Calculated properties

PBE predicts that In6P5As [C222] (-0.8% (001) biaxial strain) has an a of 5.948 Å, a lattice parameter b of 17.84 Å, a c of 6.047 Å, a density ρ of 4.755 g/cm3, a mean distance to the closest neighbouring atom of 2.582 Å and a minimum first-shell coordination distance d_min of In of 2.576 Å.
LDA gives cubic strontium titanate (+1.2% strain applied along the [111] axis) an a of 3.869 Å, a density ρ of 5.260 g/cm3, a mean distance to the closest neighbouring atom of 2.092 Å, a minimum first-shell coordination distance d_min of O of 1.935 Å, a maximum distance from O to its first-shell neighbors of 1.935 Å and an avg. transverse strain εT of -0.299 %. Measurements on unstrained SrTiO3 (cubic perovskite, Pm-3m) find a = 3.905 Å (single crystal, XRD). Measurements on unstrained SrTiO3 (tausonite, cubic perovskite, Pm-3m) find a density of 5.12 g/cm³.
PBEsol predicts that silver sulfide [Cmcm] (+1.5% strain applied along the [100] axis) has an a of 4.721 Å, a lattice parameter b of 6.845 Å, a c of 7.131 Å, a density ρ of 7.142 g/cm3, a mean distance to the closest neighbouring atom of 2.424 Å and a minimum first-shell coordination distance d_min of Ag of 2.393 Å. Experimentally, unstrained Ag2S (acanthite, P21/c) has a density of 7.3 g/cm³ (specific gravity).
r2SCAN gives a 2D form of Sn2S3Se an a of 3.714 Å, a lattice parameter b of 12.84 Å, a mean distance to the closest neighbouring atom of 2.591 Å, a vertical height h between the lowest and highest atoms of 3.259 Å, a minimum first-shell coordination distance d_min of Se of 2.687 Å and a maximum distance from Se to its first-shell neighbors of 2.705 Å.
PBE+U gives In2MnFeO6 [P21/c] an a of 5.194 Å, a lattice parameter b of 5.395 Å, a c of 9.541 Å and a lattice parameter β (conventional cell) of 121.1 degrees.
PBEsol gives InGa2Al3P6 [Cm] (+0.8% strain applied along the [001] axis) an a of 12.95 Å, a lattice parameter b of 3.895 Å, a c of 11.15 Å, a density ρ of 3.410 g/cm3, a mean distance to the closest neighbouring atom of 2.372 Å and a minimum first-shell coordination distance d_min of P of 2.343 Å.
PBE gives anosovite-type tantalum(V) nitride (-3.6% (001) biaxial strain) an a of 3.766 Å, a lattice parameter b of 9.941 Å, a c of 10.68 Å, a density ρ of 10.19 g/cm3, a mean distance to the closest neighbouring atom of 1.964 Å and a minimum first-shell coordination distance d_min of N of 1.925 Å. In experiments on Ta3N5 (Cmcm), a = 3.886, b = 10.212, c = 10.262 Å (diffraction, on the paper's own axes). In experiments on unstrained Ta3N5 (Cmcm), the density is 9.85 g/cm³.
r2SCAN predicts that Pb3HfTi2O9 [Cmmm] (at p = 4 GPa) has an a of 5.615 Å, a lattice parameter b of 16.84 Å, a c of 3.993 Å, a density ρ of 9.149 g/cm3, a mean distance to the closest neighbouring atom of 2.090 Å and a minimum first-shell coordination distance d_min of Ti of 1.907 Å.
PBE gives CuPt-ordered InGaSb2 (-2.4% strain applied along the [0001] axis) an a of 4.572 Å, a c of 21.77 Å, a density ρ of 5.410 g/cm3, a mean distance to the closest neighbouring atom of 2.724 Å, a minimum first-shell coordination distance d_min of In of 2.816 Å and a maximum distance from In to its first-shell neighbors of 2.834 Å.
r2SCAN predicts that InGaPAs [R3m] has an a of 4.087 Å, a c of 40.26 Å, a density ρ of 4.968 g/cm3, a mean distance to the closest neighbouring atom of 2.483 Å, a minimum first-shell coordination distance d_min of Ga of 2.442 Å and a maximum distance from Ga to its first-shell neighbors of 2.487 Å.
PBEsol predicts that silver copper sulfide [Cmcm] (+0.75% (100) biaxial strain) has an a of 3.869 Å, a lattice parameter b of 6.764 Å, a c of 8.107 Å, a density ρ of 6.370 g/cm3, a mean distance to the closest neighbouring atom of 2.298 Å and a minimum first-shell coordination distance d_min of Ag of 2.416 Å. As measured, AgCuS (Cmcm) has a = 4.06, b = 6.66, c = 7.99 Å (diffraction, on the paper's own axes). As measured, unstrained AgCuS (stromeyerite, Cmcm) has a density of 6.26 g/cm³ (from X-ray cell).
PBEsol gives Ga3P2As [P3m1] (-1.6% biaxial strain in the (0001) plane) an a of 3.834 Å, a c of 9.614 Å, a density ρ of 4.694 g/cm3, a mean distance to the closest neighbouring atom of 2.355 Å, a minimum first-shell coordination distance d_min of P of 2.346 Å and a maximum distance from P to its first-shell neighbors of 2.355 Å.
PBE gives GaAlAsSb [P3m1] an a of 4.229 Å, a c of 20.73 Å, a density ρ of 4.553 g/cm3, a mean distance to the closest neighbouring atom of 2.556 Å, a minimum first-shell coordination distance d_min of Al of 2.492 Å and a maximum distance from Al to its first-shell neighbors of 2.691 Å.
PBEsol gives KBiHf2O6 [Pmm2] an a of 4.068 Å, a lattice parameter b of 8.251 Å, a c of 4.138 Å, a density ρ of 8.382 g/cm3, a mean distance to the closest neighbouring atom of 2.136 Å and a minimum first-shell coordination distance d_min of O of 1.988 Å.
r2SCAN predicts that Hf2ZrO6 [Immm] (at p = 9 GPa) has an a of 3.536 Å, a lattice parameter b of 5.001 Å, a c of 10.61 Å, a density ρ of 9.634 g/cm3, a mean distance to the closest neighbouring atom of 2.159 Å and a minimum first-shell coordination distance d_min of O of 2.156 Å.
PBE gives LaTiTaO6 [Pna21] (-0.75% (001) biaxial strain) an a of 11.02 Å, a lattice parameter b of 5.434 Å, a c of 7.636 Å, a density ρ of 6.738 g/cm3, a mean distance to the closest neighbouring atom of 1.982 Å and a minimum first-shell coordination distance d_min of O of 1.862 Å.
PBEsol gives Li2TaNbO6 [R-3] (+2% (0001) biaxial strain) an a of 5.269 Å, a c of 13.53 Å, a density ρ of 5.875 g/cm3, a mean distance to the closest neighbouring atom of 1.999 Å, a minimum first-shell coordination distance d_min of Li of 2.051 Å and a maximum distance from Li to its first-shell neighbors of 2.051 Å.
PBE gives LiAuO [Fddd] (-1.5% strain applied along the [100] axis) an a of 7.460 Å, a lattice parameter b of 8.714 Å, a c of 9.834 Å, a density ρ of 9.140 g/cm3, a mean distance to the closest neighbouring atom of 1.999 Å and a minimum first-shell coordination distance d_min of Au of 2.093 Å.
PBEsol gives MnFe3 [P4/mmm] an a of 2.766 Å, a c of 5.620 Å, a density ρ of 8.591 g/cm3 and a mean distance to the closest neighbouring atom of 2.406 Å.
r2SCAN predicts that Si6C4SnGe [P1] (+0.5% (001) biaxial strain) has an a of 3.210 Å, a lattice parameter b of 5.687 Å, a c of 9.199 Å, a density ρ of 4.095 g/cm3, a mean distance to the closest neighbouring atom of 2.007 Å and a minimum first-shell coordination distance d_min of Sn of 2.477 Å.
PBE+D3(BJ) gives Pt3SSe5 [P3m1] (+1% (0001) biaxial strain) an a of 3.779 Å, a c of 14.11 Å, a density ρ of 9.633 g/cm3, a mean distance to the closest neighbouring atom of 2.511 Å, a minimum first-shell coordination distance d_min of Se of 2.517 Å and a maximum distance from Se to its first-shell neighbors of 2.528 Å.
PBEsol predicts that α-tantalum hemicarbide [P-3m1] has an a of 3.098 Å, a c of 4.924 Å, a density ρ of 15.17 g/cm3, a mean distance to the closest neighbouring atom of 2.180 Å, a minimum first-shell coordination distance d_min of Ta of 2.180 Å and a maximum distance from Ta to its first-shell neighbors of 2.180 Å. As measured, it has a = 3.106, c = 4.946 Å (293 K, diffraction) and a density of 15.1 g/cm³ (298 K).
PBE+U gives NaNi2F6 [P42nm] an a of 4.803 Å and a c of 9.406 Å.
PBE gives Ho6Co2Ga [Immm] an a of 9.191 Å, a lattice parameter b of 9.485 Å and a c of 9.795 Å. In the lab, it shows a = 9.294, b = 9.37, c = 9.804 Å (on the paper's own axes).